DFT results

| formula | symmetry | case | method | remark | result | experimental value |
|---|---|---|---|---|---|---|
| L12 HfIr3 | - | - | PBE | - | Poisson's ratio (Hill) 0.265; longitudinal wave velocity of the polycrystalline aggregate 4.916 km s⁻¹; transverse elastic wave velocity in the polycrystal 2.780 km s⁻¹; θ_D from elastic constants 368.3 K | - |
| SmNi4As12 | Im-3 | - | PBE | - | lattice parameter a 8.502 Å | - |
| Pt2NiGe2 | Amm2 | uniaxial [100] strain of +1% | r2SCAN | - | D(E) averaged from about 0.2 eV below to about 0.2 eV above E_F 0.411 states/eV per atom | - |
| SnSi2O6 | C2 | uniaxial [100] strain of +0.5% | PBE | - | largest Si–ligand distance in the first coordination shell 1.642 Å; avg. transverse strain ε_T -0.119 % | - |
| BiScO3 | Pnma | uniaxial [100] strain of -3% | PBEsol | - | V/N 12.8 Å³/atom | unstrained BiScO3 (C2): volume 13.73 Å³/atom (diffraction) |
| LiCdF3 | Pm-3m | - | SevenNet-0 (machine-learned potential) | - | VRH shear modulus G 14.13 GPa; isotropic Young's modulus in the Voigt–Reuss–Hill (VRH) scheme 39.20 GPa; elastic stiffness coefficient c11 111.5 GPa; elastic stiffness coefficient c12 31.26 GPa; elastic stiffness coefficient c44 5.75 GPa | - |
| Mg3HgF8 | C2/m | - | PBEsol | - | formation energy per atom -2.97 eV/atom | - |
| TiNbCN | Cm | (001)-plane biaxial strain: -0.75% | r2SCAN | - | lattice parameter a 13.40 Å; b 3.060 Å; unit-cell edge length c 6.217 Å; crystallographic density D_x 6.699 g/cc; mean NN distance 2.143 Å; d_min(Ti–first shell) 2.103 Å | - |
| ordered Ge0.9Si0.1 | R3m | - | Tersoff (force field) | - | V/N 22.3 Å³/atom | - |
| WMnCo2P2 | Pmn2_1 | - | PBEsol | - | D(E) averaged from about 0.4 eV below to about 0.4 eV above E_F 0.754 states/eV per atom; spin polarisation near the Fermi level 0.97 %; max. atomic spin moment m_s 2.648 μ_B | - |
| Nb5N6 | P6_3/mcm | (10-10)-plane biaxial strain: -0.8% | PBE | - | theoretical electronic band gap 0.00 eV | - |
| Li2ZrN2 | P-3m1 | - | GW (G0W0@PBE) | - | theoretical electronic band gap 2.44 eV | - |
| W3MoGeSi7 | Imm2 | (001)-plane biaxial strain: +1.2% | PET-OMat-S (machine-learned potential) | - | energy difference ΔE with respect to the unstrained lattice 5.234 meV atom⁻¹; mean in-plane stress σ_∥ (positive = tensile) 4.994 GPa | - |
| BaPb3Al2Nb2O12 | I4mm | - | PBEsol | - | V/N 12.3 Å³/atom | - |
| 14H-SiC | P3m1 | - | HSE06@PBE | - | theoretical electronic band gap 2.76 eV | SiC (4H, P63mc): band gap 3.26 eV (300 K) |
| Ti2Sn3O10 | P-42_1m | - | MACE-MPA-0 (machine-learned potential) | - | formation energy per atom -2.35 eV/atom | - |
| CdHg3Zn2O6 | P3m1 | - | BLYP | - | V/N 16.8 Å³/atom | - |
| Ca2ZrSnO6 | P4/mmm | at p = 10 GPa | GLLB-SC | - | theoretical direct band gap 6.082 eV | - |
| Li3Ga | Fm-3m | - | LDA | doubtful | V/N 14.6 Å³/atom | - |
| niningerite (MgS) | - | - | PBEsol | - | elastic stiffness coefficient c44 54.35 GPa; Poisson's ratio (Hill) 0.217; longitudinal wave velocity of the polycrystalline aggregate 7.524 km s⁻¹; transverse elastic wave velocity in the polycrystal 4.524 km s⁻¹; θ_D from elastic constants 575.4 K | - |
| CsSrClI2 | P4/mmm | - | PBE | - | V/N 48.4 Å³/atom | - |
| IrSi | Pm-3m | - | SCAN | - | D(E) averaged from about 0.2 eV below to about 0.2 eV above E_F 1.061 states/eV per atom | - |
| Hf2VCN2 | Imm2 | (010)-plane biaxial strain: -3% | r2SCAN | not the ground state; doubtful | lattice parameter a 3.045 Å; b 4.524 Å; unit-cell edge length c 9.115 Å; crystallographic density D_x 11.85 g/cc; mean NN distance 2.118 Å; d_min(Hf–first shell) 2.136 Å | - |
| wolframite-type InNbO4 | - | applied [001]–[010] shear of +5.4% | PBE | - | mean NN distance 1.964 Å; d_min(O–first shell) 1.893 Å; largest O–ligand distance in the first coordination shell 2.226 Å | - |
| ZrV3O8 | C2/m | - | PET-OMat-S (machine-learned potential) | - | V/N 11.0 Å³/atom | - |
| HfNbNi2 | P4/mmm | at p = 3 GPa | PET-OMat-S (machine-learned potential) | - | lowest zone-centre optic mode frequency (negative when imaginary) 96.35 cm-1 | - |
| trigonal Te | - | - | PBEsol+D3 | - | V/N 31.7 Å³/atom | volume 33.99 Å³/atom (diffraction) |
| Zn3Sb2 | Pn-3m | at p = 3 GPa | PBEsol | - | V/N 23.2 Å³/atom | - |
| PdNi2 | P-3m1 | - | PET-OMat-S (machine-learned potential) | - | formation energy per atom 0.06 eV/atom | - |
| RuNi2AgAl4 | R-3m | (0001)-plane biaxial strain: +3.6% | SCAN | - | D(E) averaged from about 0.2 eV below to about 0.2 eV above E_F 0.309 states/eV per atom | - |
| Pd5B | I4/mmm | uniaxial [110] strain of +2.4% | PET-OMAD-S (machine-learned potential) | - | V/N 13.8 Å³/atom | - |
| Sr2HfZrO6 | P2_1/c | +2.4% biaxial strain in (001), no Poisson relaxation | MACE-MPA-0 (machine-learned potential) | - | energy difference ΔE with respect to the unstrained lattice 17.30 meV atom⁻¹; mean in-plane stress σ_∥ (positive = tensile) 7.731 GPa | - |